Simulation summary

Experimentally, Ga2S3 (Cc) has a bulk modulus of 49 GPa (powder, high-pressure X-ray diffraction data of Lai et al.). r2SCAN+rVV10 predicts that Ga2S3 in P63cm has a bulk modulus of 21 GPa.